| crystal | symmetry | case | experiment | functional | K$_{0}$ [GPa] |
|---|---|---|---|---|---|
| BaPd$_{2}$Zn | Pmmn | - | - | PBEsol | 50 |
| MgTiO$_{3}$ | Cmcm | - | MgTiO3 (R-3): bulk modulus = 161 GPa (single crystal, high-pressure single-crystal X-ray diffraction) | r2SCAN | 185 |
| NbWSe$_{4}$ | Pm | - | - | r2SCAN+D3(BJ) | 51 |
| SiTe | Cmc2$_{1}$ | P21 before optimization | - | BEEF-vdW | 18 |